{"compound": "WAlO4", "space_group": "C2/m", "method": "PET-OMAD-S (machine-learned potential)", "cell volume per atom [Å^3/atom]": 9.9, "experiment": "volume 9.78 Å³/atom (diffraction)"}